Computed values

We ran HISS on Y2Ir2In (No. 71) and found that its average volume per atom is 21.2 A^3/atom. When Ba2SbH (No. 129) is calculated with TASK, the electron band mass is 0.29 mₑ. When RuCuNiAl3 (P3m1) is calculated with optPBE-vdW, the average volume per atom is 13.1 A^3/atom. When Sc3O (No. 182) is calculated with r2SCAN, the electron-phonon resistivity at 300 K is 105.7 μΩ-cm. When Ag2CdSe4 (No. 88) is calculated with PBEsol (remark: doubtful: the cell's symmetry or starting geometry may have kept it from a lower structure), the D(E) averaged from about 0.4 eV below to about 0.4 eV above E_F is 0.360 states/eV per atom. When unstrained BaCu4As2 (R-3m) is measured, the volume is 18.09 Å³/atom (diffraction). When BaCu4As2 (No. 65) (-1.2% equibiaxial strain in (100)) is calculated with HSE12s+SOC, the average volume per atom is 18.7 A^3/atom. We ran PBEsol on Zn4Hg2Se4TeS (Cm) and found that its lowest zone-center optical phonon frequency (negative if imaginary) is 16.83 1/cm. We ran r2SCAN on VMnAl2 (No. 216) (-3% uniaxial deformation along [110]) and found that its lowest zone-center optical phonon frequency (negative if imaginary) is 209.6 1/cm.